DFT results

BaZnAsF in P4/nmm, tetragonal / PBEsol / longitudinal acoustic velocity (polycrystalline average): 3.808 km/s / aggregate shear-wave velocity V_S: 1.949 km/s / elastic Debye temperature θ_D: 236.8 K; vs experiment: Debye temperature = 292 K (polycrystal, calorimetric, T^3 term of the low-temperature specific heat)
NiGaAl in F-43m / SevenNet-0 (machine-learned potential) / longitudinal acoustic velocity (polycrystalline average): 5.181 km/s / aggregate shear-wave velocity V_S: 2.267 km/s / elastic Debye temperature θ_D: 309.2 K
BaScAgTeSe2 in Cmc21 / PBEsol / longitudinal acoustic velocity (polycrystalline average): 3.668 km/s / aggregate shear-wave velocity V_S: 2.058 km/s / elastic Debye temperature θ_D: 230.3 K
TiFe4Pd intermetallic in F-43m, cubic / EAM (force field) / longitudinal acoustic velocity (polycrystalline average): 6.110 km/s / aggregate shear-wave velocity V_S: 3.158 km/s / elastic Debye temperature θ_D: 446.9 K
Mn3Fe in Pm-3m / PET-OMAD-S (machine-learned potential) / longitudinal acoustic velocity (polycrystalline average): 7.049 km/s / aggregate shear-wave velocity V_S: 3.723 km/s / elastic Debye temperature θ_D: 571.0 K
scandium iron oxide (Sc3FeO) in Pm-3m, cubic / PET-OMat-S (machine-learned potential) / longitudinal acoustic velocity (polycrystalline average): 6.530 km/s / aggregate shear-wave velocity V_S: 3.865 km/s / elastic Debye temperature θ_D: 491.7 K
magnesium cadmium zinc telluride (Mg2CdZnTe4) in Cm, monoclinic / BEEF-vdW / longitudinal acoustic velocity (polycrystalline average): 3.421 km/s / aggregate shear-wave velocity V_S: 1.738 km/s / elastic Debye temperature θ_D: 178.5 K
ZnLa3O in Pm-3m / HSE12s / longitudinal acoustic velocity (polycrystalline average): 4.188 km/s / aggregate shear-wave velocity V_S: 2.385 km/s / elastic Debye temperature θ_D: 267.6 K
CdZn3SeTeS2 in Amm2 / PBEsol / longitudinal acoustic velocity (polycrystalline average): 4.313 km/s / aggregate shear-wave velocity V_S: 2.203 km/s / elastic Debye temperature θ_D: 256.9 K
Sn2Si3Ge3 in Cm, monoclinic / LDA / longitudinal acoustic velocity (polycrystalline average): 5.354 km/s / aggregate shear-wave velocity V_S: 3.204 km/s / elastic Debye temperature θ_D: 369.5 K
TaNi2Sn intermetallic in Fm-3m, cubic / PET-OMat-S (machine-learned potential) / longitudinal acoustic velocity (polycrystalline average): 4.395 km/s / aggregate shear-wave velocity V_S: 1.796 km/s / elastic Debye temperature θ_D: 246.4 K
Ti2Ni5Pd intermetallic in I4/mmm, tetragonal / PBEsol / longitudinal acoustic velocity (polycrystalline average): 6.404 km/s / aggregate shear-wave velocity V_S: 3.504 km/s / elastic Debye temperature θ_D: 510.0 K
TiMnRhSn intermetallic in F-43m, cubic / PBEsol / longitudinal acoustic velocity (polycrystalline average): 5.977 km/s / aggregate shear-wave velocity V_S: 3.220 km/s / elastic Debye temperature θ_D: 439.4 K
calcium aluminum oxide (Ca3AlO) in Pm-3m, cubic / SevenNet-0 (machine-learned potential) / longitudinal acoustic velocity (polycrystalline average): 6.543 km/s / aggregate shear-wave velocity V_S: 3.655 km/s / elastic Debye temperature θ_D: 427.7 K
Sr2MgAl2In intermetallic in Cm, monoclinic / PBEsol / longitudinal acoustic velocity (polycrystalline average): 4.446 km/s / aggregate shear-wave velocity V_S: 2.630 km/s / elastic Debye temperature θ_D: 289.0 K
NbMo in Fd-3m / PET-OMAD-S (machine-learned potential) / longitudinal acoustic velocity (polycrystalline average): 5.412 km/s / aggregate shear-wave velocity V_S: 2.489 km/s / elastic Debye temperature θ_D: 329.4 K; vs experiment: Nb0.5Mo0.5 (alloy, bcc, Im-3m): Debye temperature = 380 K (calorimetric)